According to the Bethe-Salpeter equation (on r2SCAN's bands), Li6NBr3 [R-3] has a binding energy of the lowest singlet exciton by the Bethe-Salpeter equation of 0.467 eV, a height of the first bright exciton above the lowest singlet of 0.000 meV, a total oscillator strength of the first bright exciton of 0.45 per nm³ and a best-polarised oscillator strength of the first bright exciton of 1.4 per nm³.
At the r2SCAN+D4 level, BiBr (bismuth bromide) [C2/m, #12] shows a density of 6.76 g/cm³ and an energy above competing phases of 16 meV/atom.
According to r2SCAN with independent particles and HSE06's gap, where absorption reaches 1 per μm, LiNbMoO6 [Pc] (remark: by direct transitions alone, 0.65 eV above the indirect gap) has a photon energy at which absorption reaches 1 per μm of 3.99 eV.
According to PBE, the La-Ni compound LaNi2 [I41/amd, #141] has a net moment of 0.00 μB per atom.
According to r2SCAN, of the electrons alone, at long wavelengths, Bi2ScInO6 (bismuth scandium indium oxide) [R3, #146] has a refractive index of 2.317 and a birefringence of 0.075.
According to HSE06, Ca2ScAsO6 [R-3, #148] has an energy of formation of -2.71 eV per atom.
According to HSE06, Sr4SnS5 (strontium tin sulfide) [I4, #79] has a calculated least direct gap of 2.83 eV and a density of 3.85 g/cm³.
According to r2SCAN, Pd2CuZn [P4/mmm] has a density of 10.51 g/cm³, an energy above competing phases of 9 meV/atom, a cohesive energy of 3.80 eV/atom and a states at Fermi level of 0.17 per eV per atom.
At the r2SCAN+rVV10 level, Cs3RhClF5 [P21/m] shows a calculated band gap of 2.45 eV.
According to r2SCAN, MnPd2Cu [Fm-3m] has a density of 9.79 g/cm³, an energy above competing phases of 14 meV/atom, a cohesive energy of 4.18 eV/atom and a states at Fermi level of 0.20 per eV per atom.
According to DD-r2SCANH with spin-orbit coupling, BiTeI [F-43m, #216] has a calculated band gap of 1.39 eV. When BiTeI (P3m1) is measured, the optical gap is 0.45 eV (295 K, indirect edge, includes participating phonon energy, absorption edge).
According to r2SCAN, Li3Ca4IrN4 (lithium calcium iridium nitride) [Pmmm, #47] has an energy of formation of -0.77 eV per atom.
At the HSE06 level, PbIF [P4/nmm, #129] shows a calculated band gap of 2.63 eV.
According to derived from perturbation theory for the dielectric response (r2SCAN), BiInTe3 [R3m] has a largest principal refractive index of 4.53 and a mean Born charge of In of 4.81 e.
At the r2SCAN level, ThMn2SiC [Cmcm, #63] shows a spin polarisation of the current of 0.0 %, a lowest plasma frequency of any direction of 0.48 eV, a highest plasma frequency of any direction of 0.99 eV, a resistivity times mean free path of 184.9 10⁻¹⁶ Ω m², a resistivity times mean free path, along the best axis of 108.3 10⁻¹⁶ Ω m² and a resistivity times mean free path, along the worst axis of 326.9 10⁻¹⁶ Ω m².
At the r2SCAN level, the La-Ag-Al compound LaAg3Al2 [P6/mmm, #191] shows a net moment of 0.00 μB per atom.
According to HSE06, LiRaF3 [P63/mmc] has a volume of 13.7 Å³ per atom.
At the r2SCAN level, BaAgO2 (barium silver oxide) [Ama2, #40] shows a volume of 17.5 Å³ per atom.
According to r2SCAN+rVV10, TlPbOF [Pmn21, #31] has a density of 8.74 g/cm³ and a cohesive energy of 3.85 eV/atom.
At the an optimally tuned hybrid with spin-orbit coupling level, Tl2MgSiSe4 [Cm, #8] shows a calculated band gap of 2.20 eV.
According to r2SCAN+rVV10, BaSb2 (barium antimonide) [P21/m, #11] has a density of 5.97 g/cm³, an energy above competing phases of -8 meV/atom, a cohesive energy of 3.51 eV/atom and a states at Fermi level of 0.08 per eV per atom.
According to r2SCAN, Li3La [Cmcm] has a highest vibration at Γ, without the longitudinal shift of 317 cm⁻¹, a lowest optical vibration of 33 cm⁻¹ and a frequency of La in step with its own copies of 53 cm⁻¹.
According to HSE06, grumiplucite (Bi2HgS4) has a calculated least direct gap of 1.76 eV. Measurements on it find a band gap of 1.41 eV (powder, diffuse reflectance).
According to r2SCAN, delafossite CuInO2 [R-3m] has a highest zone-centre line's slope with pressure of 6.19 cm⁻¹ per GPa, a highest zone-centre line's Grüneisen parameter of 1.23, a highest Raman-active line's slope with pressure of 6.19 cm⁻¹ per GPa, a least Grüneisen parameter of a zone-centre line above 50 cm⁻¹ of -0.08 and a bulk modulus under hydrostatic pressure of 133 GPa.